Computed values

We ran HSE06 on tetragonal AuCsCl₃ perovskite in I4/mmm, no. 139 and found that its theoretical bandgap energy is 0.99 eV.
When orthorhombic yttrium orthoferrite is calculated with r²SCAN+U, the D_calc is 5.67 g/cm3 and the decomposition energy ΔEd (compound minus competing phases) is -12 meV/atom. As measured, it has a density of 5.667 g/cm³ (perovskite, from unit-cell volume).
We ran PBEsol on LiYO2 in Pnma and found that its theoretical bandgap energy is 4.66 eV.
We ran r2SCAN on the Cs-Hg-Sn compound Cs₂Hg₃Sn₂ in I2₁3, no. 199 and found that its average volume per atom is 42.9 A^3/atom.
We ran PBE on Mg₂NiN₂ (magnesium nickel nitride) in I4/mmm, no. 139 and found that its average volume per atom is 11.5 A^3/atom.
When Li₃MoBr₆ (lithium molybdenum bromide) in R3m, no. 160 is calculated with r²SCAN+D4, the average volume per atom is 25.6 A^3/atom.
When the Ti-Ru-Be compound Ti₂RuBe in Fm3̄m, no. 225 is calculated with r2SCAN, the E_form is -0.39 eV per atom.
We ran PBE on NH4Cl in R3m and found that its D_calc is 1.15 g/cm3 and its E_coh is 3.25 eV per atom. Experiment gives NH4Cl (sal ammoniac, cubic, Pm-3m) a density of 1.5 g/cm³ (298 K). Experiment gives NH4Cl (solid, Pm-3m) a cohesive energy of 1779.4 kJ/mol (298 K).
When Hg4CdO5 in C2 is calculated with r2SCAN, the electronic contribution to the dielectric constant from r2SCAN is 5.75.
When copper sulfate (CuSO₄) in Cmcm, no. 63 is calculated with r2SCAN, the average volume per atom is 11.1 A^3/atom. Measurements on CuSO4 (Pnma) find a volume of 11.27 Å³/atom (100 K, diffraction).
We ran RPBE on the Y-Sn compound YSn in Cmcm, no. 63 (compare: elements) and found that its V0 (RPBE) is 28.49 A^3/atom and its E_form (GGA-RPBE) is -0.723 eV per atom.
We ran PBE on Cs₂SiTe₃ in C2/m, no. 12 and found that its theoretical minimum direct energy gap is 1.22 eV.